V2Cr3MoMn6 [I4mm] by GGA-PBEsol => electronic density of states near the Fermi level (within about 0.4 eV) 1.256 states/eV per atom, mixing energy relative to VCr2Mn3 and VMo2Mn3 in the P4/mmm structure 8.512 meV atom⁻¹
FePt2Ni6 [C2/m], (001) surface, 21.6 Å film by HSE06 (remark: doubtful: the cells may be in different spin or electronic states, so their differences needn't come from the stated change) => electronic density of states near the Fermi level (within about 0.2 eV) 0.239 states/eV per atom, spin polarization ratio near the Fermi energy 4.37 %, maximum atom-resolved spin moment 3.436 μ_B
Sc4Cu3AuGa4 [Pm] by r²SCAN => electronic density of states near the Fermi level (within about 0.4 eV) 0.488 states/eV per atom, mixing energy relative to ScCuGa and ScAuGa in the Pnma structure 5.366 meV atom⁻¹
InAl2As3 [Cmc21] by r2SCAN+D4 => calculated widest DOS gap near the Fermi level EF 1.817 eV, calculated HOMO-LUMO energy gap ΔEHL 1.817 eV
Sc2TiB6 [P-31m], zirconium-for-scandium substitution (ZrSc), sublattice concentration 1/12 by r²SCAN => electronic density of states near the Fermi level (within about 0.4 eV) 0.247 states/eV per atom
TlAlPo2 [I4/mcm] by sX-LDA => calculated bandgap 0.41 eV
(100)-oriented PdCu3 surface [I4/mmm], film thickness 9.2 Å by MEAM (force field) => surface energy per unit area 1.51 J/m²
Ta3Mo3S5NSe6, 2D form, middle dopant–dopant configuration by mBEEF (remark: doubtful: the cells may differ in a second way, such as a distortion that only some of them made, so their differences needn't come from the stated change) => electronic density of states near the Fermi level (within about 0.4 eV) 0.417 states/eV per atom
BaZnBiSb [I4/mmm] by PET-OMAD-S (machine-learned potential) => Hill shear modulus 20.61 GPa, isotropic Young's modulus in the Voigt–Reuss–Hill (VRH) scheme 51.78 GPa, c11 72.50 GPa, c12 34.13 GPa, c13 22.82 GPa, c33 37.56 GPa
Cd2Mn3O8 [C2/m] by HSE06 (remark: not the ground state) => a-axis lattice constant 10.80 Å, unit-cell parameter b 5.788 Å, unit-cell parameter c 4.920 Å, crystal density 5.908 g/cm^3, mean nearest-neighbour (NN) spacing 1.922 Å, conventional unit cell angle β 108.9 ° [observed: a = 10.8, b = 5.8, c = 4.93 Å (powder X-ray diffraction, on the paper's own axes)]
Mg6YAg4 [P-6m2] by r²SCAN => a-axis lattice constant 8.560 Å, unit-cell parameter c 3.670 Å
Sc2Rh3Ga [P-3m1], (10-10) surface, 3.8 Å film by r2SCAN+SOC => electronic density of states near the Fermi level (within about 0.2 eV) 0.435 states/eV per atom
(001)-oriented Pd4As surface [P-421c], film thickness 8.5 Å by r2SCAN+SOC (remark: doubtful: it includes the strain energy of another functional's geometry) => surface energy per unit area 1.55 J/m²
GaAl3PSb3 [Amm2], selenium-for-phosphorus substitution (SeP), sublattice concentration 1/4 by r²SCAN => calculated widest DOS gap near the Fermi level EF 0.451 eV, calculated HOMO-LUMO energy gap ΔEHL 0.000 eV
(010)-oriented Ga5AlP4As2 surface [Cm], film thickness 11.7 Å by r2SCAN+D3(BJ)-ATM => EA 4.16 eV
Sb4Te3 [C2/m] by MS-B86bl => calculated HOMO-LUMO energy gap ΔEHL 0.000 eV
KB6 [Pm-3m] by MS2 => electronic density of states near the Fermi level (within about 0.4 eV) 0.173 states/eV per atom
KNbO3 [Pm] by HSE06 => calculated widest DOS gap near the Fermi level EF 2.914 eV, calculated HOMO-LUMO energy gap ΔEHL 2.914 eV
(001)-oriented Y2HfO5 surface [Cmcm], film thickness 16.1 Å by GGA-PBEsol => calculated bandgap 3.19 eV
TiV3C2P2 [P3m1], neutral phosphorus vacancy (Vac_P) (next to 3 Ti and 3 V), 32-atom supercell, referenced to the pure elements by GGA-PBEsol => defect formation energy 2.63 eV
Au5CuSn6 [P-31m], (10-10) surface, 19.3 Å film by r2SCAN+SOC => WF 4.55 eV
Sr3TiAl2O9 [P-3m1], neutral aluminum vacancy (VAl), 45-atom supercell, referenced to the pure elements by MACE-MPA-0 (machine-learned potential) => defect formation energy 11.38 eV
Ru7Co3 [P-6m2] by GGA-PBEsol => electronic density of states near the Fermi level (within about 0.4 eV) 1.010 states/eV per atom, spin polarization ratio near the Fermi energy -4.70 %, maximum atom-resolved spin moment 1.186 μ_B
Bi3InTe6 [Cmc21], (110) surface, 9.6 Å film by LDA (remark: doubtful: it includes the strain energy of another functional's geometry) => surface energy per unit area 0.18 J/m²
In4SeS3 [P1] by r2SCAN+D3(BJ) => hole eff. mass (directional harmonic avg.) 0.383 m_0, mixing energy relative to InSe and InS in the C2/m structure 3.915 meV atom⁻¹
Pb3S2Se [Immm] by HSE06 => a-axis lattice constant 4.265 Å, unit-cell parameter b 6.044 Å, unit-cell parameter c 12.81 Å, crystal density 7.692 g/cm^3, mean nearest-neighbour (NN) spacing 2.987 Å, minimum interatomic distance 2.974 Å
(10-11)-oriented Ag7Cu2 surface [R-3], film thickness 8.3 Å by r2SCAN+rVV10 => WF 4.19 eV
Ca3Nb3Ir6Al2Zn [F222] by MACE-MPA-0 (machine-learned potential) => Hill shear modulus 32.86 GPa, isotropic Young's modulus in the Voigt–Reuss–Hill (VRH) scheme 89.26 GPa, highest Γ-point phonon frequency of the simulation cell 269.0 cm-1, mixing energy relative to CaNbIr2Al and CaNbIr2Zn in the I-4m2 structure -2.836 meV atom⁻¹, Hill-averaged Poisson ratio 0.358, longitudinal wave velocity of the polycrystalline aggregate 3.955 km s⁻¹
MgGa5 [R32], neutral magnesium vacancy (VMg), 24 atoms/cell by HISS => electronic density of states near the Fermi level (within about 0.4 eV) 0.313 states/eV per atom
WRh [P-1] by r²SCAN => average volume per atom 14.6 Å³ per atom
ZrAuAl2 [P4/mmm], neutral aluminum-on-gold antisite defect (AlAu), 32 atoms/cell by HSE06 => electronic density of states near the Fermi level (within about 0.4 eV) 0.301 states/eV per atom
(001)-oriented TiPdAu2 surface [Pmmn], film thickness 9.9 Å by GGA-PBEsol => surface energy per unit area 1.52 J/m²